Calculated properties

With GGA-PBEsol, we obtain for B2 AlNi a cell volume per atom of 11.7 Å^3/atom. In the lab, it shows a volume of 11.96 Å³/atom (diffraction).
With GGA-PBE, we obtain for trigonal AgCoGa (space group P3m1) (spins alternating (10-11) planes) a magnetic moment per atom of 0.00 μB per atom.
Calculations on monoclinic GeMoSi$_{5}$W$_{2}$ (space group Cm) with GGA-PBEsol yield a near-Fermi-level density of states (DOS, window half-width ≈ 0.2 eV) of 0.100 states/eV per atom.
Calculations on cubic Mn$_{7}$O$_{12}$Rb (space group Im-3) with PBE+U yield a magnetic moment per atom of 1.30 μB per atom.
Calculations on monoclinic C$_{2}$N$_{2}$NbTi$_{5}$ (space group C2) (-1% biaxial strain in the (001) plane) with r²SCAN yield a d$_{max}$ from N to its first coordination shell of 2.135 Å and a (001) out-of-plane strain of 0.653 %.
Calculations on trigonal Ag$_{5}$O$_{6}$PbSn (space group P312) (-0.75% uniaxial strain along [11-20]) with MACE-MPA-0 (machine-learned potential) yield a cell volume per atom of 15.2 Å^3/atom.
With HSE06+D3(BJ), we obtain for tetragonal C$_{2}$GePb (space group P-4m2) a calculated band gap of 1.28 eV.
With GGA-PBEsol, we obtain for orthorhombic HfN$_{2}$Zr (space group Fdd2) a mass density of 10.66 g/cm^3, an average nearest-neighbour interatomic distance of 2.255 Å, a cell length a of 10.83 Å, a cell length b of 10.89 Å and a length of lattice vector c of 6.289 Å.
Calculations on L10 CoPt with GGA-PBE yield a magnetic moment per atom of 1.14 μB per atom. Measurements on it find a net moment of 1.2 μB/atom.
Calculations on LiGaO2 (space group Pna21) (-0.5% uniaxial strain along [010]) with GGA-PBEsol yield a cell length a of 5.410 Å, a cell length b of 6.338 Å, a length of lattice vector c of 5.022 Å, a mass density of 4.191 g/cm^3, an average nearest-neighbour interatomic distance of 1.878 Å and a smallest first-neighbour distance of oxygen of 1.850 Å. Experimentally, LiGaO2 (orthorhombic wurtzite-like, Pna21) has a = 5.402, b = 6.372, c = 5.007 Å (300 K, Pna21 setting, on the paper's own axes). Experimentally, unstrained LiGaO2 (orthorhombic, class 2mm, Pna21) has a density of 4.19 g/cm³.
Calculations on BaSrTi2O6 (space group P4mm) (-0.8% uniaxial strain along [110]) with rigid-ion Morse (force field) yield a cell volume per atom of 12.4 Å^3/atom.
With PET-OMat-S+D3(BJ) (machine-learned potential), we obtain for monoclinic Se$_{7}$TeW$_{4}$ (space group Cm) (-2.4% biaxial strain in the (100) plane) a cell volume per atom of 19.9 Å^3/atom.
With PBE+U, we obtain for CaPbV2O6 (space group Amm2) a formation energy per atom of -2.51 eV per atom.
With GGA-PBEsol, we obtain for PbCdSe2 (space group R-3m) (-1.5% biaxial strain in the (0001) plane) an energy relative to the unstrained structure of 3.319 meV atom⁻¹ and an average in-plane normal stress (+ tensile, − compressive) of -1.349 GPa.
Calculations on ZnMgSeTe (space group P3m1) with RPBE yield a cell volume per atom of 29.7 Å^3/atom.
With PET-OMAD-S+D3(BJ) (machine-learned potential), we obtain for monoclinic GeO$_{6}$PbZr (space group P2) a cell volume per atom of 21.7 Å^3/atom.